Simulation summary

Formula  Symmetry  Case  expt.  Theory  Remark  Result
B<sub>8</sub>O<sub>3</sub>S<sub>6</sub>(2 0 1) surface  C2, monoclinic  -  -  r²SCAN+rVV10  may be polar  surface energy 0.60 J/m2
ScNi4S2  P42/mnm  (211) surface, no spin  -  r2SCAN meta-GGA  -  surface energy 0.99 J/m2
HfMn<sub>2</sub>Se<sub>4</sub>  P2/m, monoclinic  -  -  r²SCAN+rVV10  -  density 6.57 g/cm³; energy above competing phases 37 meV/atom; cohesive energy 4.65 eV/atom
NiMnSi<sub>2</sub>  P2<sub>1</sub>, monoclinic  -  -  r2SCAN meta-GGA  -  calculated band gap 0.00 eV
Al<sub>3</sub>B  P-3m1, trigonal  -  -  r2SCAN meta-GGA  -  formation energy 0.01 eV/atom
Li2Mn(SO4)2  P21/c  -  volume = 12.13 Å³/atom (298 K, diffraction)  HSE06 hybrid DFT  -  volume 12.3 Å³/atom
Ir<sub>8</sub>Ru<sub>8</sub>Sc<sub>6</sub>Si<sub>7</sub>  Fm-3m, cubic  -  -  r2SCAN meta-GGA  -  volume 15.2 Å³/atom
SnKAs(21-30) surface  P6<sub>3</sub>mc, hexagonal  -  -  r²SCAN+rVV10  -  surface energy 0.61 J/m2
Mo<sub>2</sub>ZrO<sub>6</sub>  P2<sub>1</sub>/c, monoclinic  -  -  r2SCAN meta-GGA  -  formation energy -2.54 eV/atom
Fe<sub>2</sub>YLiTe<sub>4</sub>  P2/m, monoclinic  -  -  r2SCAN meta-GGA  -  formation energy -0.69 eV/atom
PrH<sub>3</sub>  Pmmn, orthorhombic  -  -  r2SCAN meta-GGA  -  shear modulus 32.3 GPa; Young's modulus 84.9 GPa
ordered Sn<sub>0.75</sub>Si<sub>0.25</sub>  P-1, triclinic  no spin  -  r2SCAN meta-GGA  -  volume 31.1 Å³/atom
Hf<sub>7</sub>Si  Pca2<sub>1</sub>, orthorhombic  -  -  r2SCAN meta-GGA  -  density 12.62 g/cm³; energy above competing phases 69 meV/atom; cohesive energy 6.38 eV/atom; states at Fermi level 0.71 per eV per atom
C1b SnAuMn  -  -  ordered moment = 3.8 μB (for Mn), saturation moment per atom = 1.267 μB (saturation magnetisation)  r2SCAN meta-GGA  -  largest atomic moment 4.25 μB; magnetisation 0.77 T; size of the spin polarisation at Fermi level 25 %; lead of parallel spins over the best other order 114 meV per magnetic atom
CdLi<sub>2</sub>Ge  Fm-3m, cubic  -  -  r²SCAN+D4  -  calculated band gap 0.00 eV
V<sub>5</sub>Na<sub>3</sub>O<sub>12</sub>  P-1, triclinic  -  -  r²SCAN+U  -  formation energy -2.46 eV/atom
Co<sub>18</sub>Nd<sub>13</sub>H<sub>24</sub>  P4/mmm, tetragonal  -  -  r2SCAN meta-GGA  4f moments left out; the magnetic order is undecided  magnetic moment 0.60 μB/atom
Be<sub>17</sub>P<sub>7</sub>N<sub>3</sub>S<sub>2</sub>  P321, trigonal  -  -  r2SCAN meta-GGA  -  magnetic moment 0.00 μB/atom
TlLiGe<sub>7</sub>(1 1 0) surface  P-43m, cubic  -  -  r2SCAN meta-GGA  -  surface energy 0.67 J/m2
RuNbCrSe<sub>6</sub>  C2/m, monoclinic  -  -  r²SCAN+rVV10  -  formation energy -0.69 eV/atom
Mn<sub>3</sub>SiBi<sub>2</sub>  P-6m2, hexagonal  -  -  r²SCAN+rVV10  -  magnetic moment 0.00 μB/atom
Sn<sub>2</sub>NbLa  Pmmm, orthorhombic  -  -  r2SCAN meta-GGA  -  formation energy -0.53 eV/atom
Bi3MnFe3ThO12  R3  -  -  r2SCAN meta-GGA  -  largest atomic moment 3.84 μB; magnetisation 0.00 T; lead of parallel spins over the best other order -204.3 meV per magnetic atom
Cs2AuI  Fm-3m  -  -  r²SCANh  -  calculated least direct gap 3.91 eV; calculated band gap with spin-orbit coupling 3.69 eV; density 5.47 g/cm³; energy above competing phases 19 meV/atom
Al<sub>2</sub>PdO<sub>4</sub>  P2<sub>1</sub>/c, monoclinic  -  -  r2SCAN meta-GGA  -  formation energy -2.47 eV/atom
HfO<sub>2</sub>  P-3m1, trigonal  no spin  HfO2 (monoclinic, P21/c): cohesive energy = 7.81 eV per atom (atomization enthalpy at 298 K, thermochemical cycle); HfO2 (phase not stated): density = 10.2 g/cm³  r2SCAN meta-GGA  -  density 8.00 g/cm³; cohesive energy 7.52 eV/atom
TiCuLi<sub>4</sub>Si<sub>2</sub>O<sub>9</sub>  P4mm, tetragonal  -  -  r2SCAN meta-GGA  -  calculated least direct gap 1.92 eV
SrGa2S4  Cccm  -  -  r2SCAN meta-GGA  -  volume 23.9 Å³/atom
Si<sub>2</sub>BAs  I-42d, tetragonal  -  -  r2SCAN meta-GGA  -  volume 16.2 Å³/atom
Mg2TaO4  Cm  no spin  -  r2SCAN meta-GGA  -  formation energy -2.90 eV/atom
InF<sub>3</sub>(11-23) surface  R-3c, rhombohedral  -  -  r2SCAN meta-GGA  -  surface energy 0.65 J/m2
Ag<sub>3</sub>LuBr<sub>6</sub>  R-3m, rhombohedral  -  -  r²SCAN+rVV10  -  volume 32.5 Å³/atom